First-principles data

| crystal | space group | case | functional | remark | electron affinity [eV] | expt. |
|---|---|---|---|---|---|---|
| Bi₃SbSeTe₅ | Cm | 2D form, 2 layers | PBE+D3(BJ) | doubtful | 4.31 | - |
| ZrTiO4 | C2/m | (100) surface, 5.2 Å film | PBE | - | 3.23 | - |
| t-hafnium oxide | - | (101) facet, 11.9 Å film | HSE06@PBE | - | 1.99 | HfO2 (phase not stated): electron affinity 2.5 eV |
| Ga₂Al₃As₅ | Imm2 | (100) facet, 4.1 Å film | PBE | doubtful: the k-points may have missed a band edge, or a crossing of bands | 3.64 | - |
| 2H-tin disulfide | - | 2D form, 4 layers | LDA | - | 5.41 | SnS2 (P-3m1): electron affinity 4.24 eV |
| SnGeS₂ | Pmc2₁ | 2D form, 2 layers | PBE0@PBE | doubtful | 3.45 | - |
| Zn₅S₄Se | Imm2 | (100) facet, 3.8 Å film | PBEsol | - | 3.28 | - |
| GeSb2Se2Te2 | - | neutral Te vacancy (3-fold site) in a sheet, 28-atom cell | r2SCAN | doubtful | 4.17 | - |
| A-type lutetium oxide | P-3m1 | (0001) facet, 11.4 Å film | PBE+D3(BJ) | - | 2.81 | Lu2O3 (Ia-3): electron affinity 2 eV |
| anti-K2NiF4-type Ca₄Bi₂O | - | (100) facet, 9.4 Å film | PBEsol | - | 2.81 | - |
| In2GaAl2As5 | R3m | (11-20) surface, 8.3 Å film | PBEsol+D3(BJ) | - | 3.94 | - |
| LiCaP | P-62m | (10-10) facet, 12.0 Å film | HSE06@PBE | - | 1.72 | - |
| GeSi₃ | R3m | (11-20) facet, 5.8 Å film, hydrogen-capped | PW91 | - | 3.36 | - |
| aluminum tantalate | C2/m | (110) facet, 3.6 Å film | PBE | - | 3.13 | - |
| tungstenite (tungsten disulfide) | P6₃/mmc | 2D form, 1 layer | vdW-DF2 | - | 4.61 | WS2 (R3m): electron affinity 3.62 eV (film, 1 layer, inverse photoemission with UPS) |
| silver cobalt oxide | R-3m | (11-20) facet, 4.3 Å film | r2SCAN | - | 4.74 | - |
| InAlAsSb | R3m | (11-20) surface, 8.8 Å film | LDA | - | 4.31 | - |
| HfZrSe₄ | C2/m | 2D form, 1 layer | HSE06@PBE | - | 4.72 | - |
| TaSiC₂ | R3m | (11-20) facet, 6.4 Å film | PBEsol | - | 4.16 | - |
| SrMg2Bi2 | P-3m1 | (11-20) surface, 9.6 Å film | TPSS | - | 3.15 | - |
| hexagonal sodium bismuthide | P6₃/mmc | (0001) facet, 19.2 Å film | HSEsol | - | 2.78 | - |
| K₂PtC₂ | P-3m1 | (11-20) facet, 10.4 Å film | PBE | - | 1.63 | - |
| zinc-blende tin carbide | - | (110) facet, 7.1 Å film, hydrogen-capped | HSE06@PBE | - | 2.11 | - |
| InGa₂Al₃As₆ | Cm | (010) facet, 18.3 Å film | PBEsol | - | 4.32 | - |
| ThSiO4 | I41/amd | (110) surface, 10.1 Å film | HSEsol | - | 2.34 | - |
| Cs2HF | R-3m | (11-20) surface, 6.6 Å film | HSE06@PBE | - | 0.73 | - |
| GaAlO₃ | R-3 | (10-11) facet, 8.1 Å film | LDA | - | 5.00 | - |
| Hf₂ZrS₆ | C2/m | 2D form, 2 layers | TPSS | - | 5.29 | - |
| InGaSe₂ | - | point defect Cd_In in a sheet, 25% Cd | HSE06 | doubtful | 6.08 | - |
| SnGeBi₄Te₈ | C2/m | 2D form, 1 layer | LDA | - | 4.28 | - |
| InSb | Pa-3 | (001) surface, 11.9 Å film | PBEsol | - | 4.25 | InSb (F-43m): electron affinity 4.6 eV |
| wurtzite MgTe | P63mc | (10-10) surface, 12.0 Å film | PBE | - | 3.40 | - |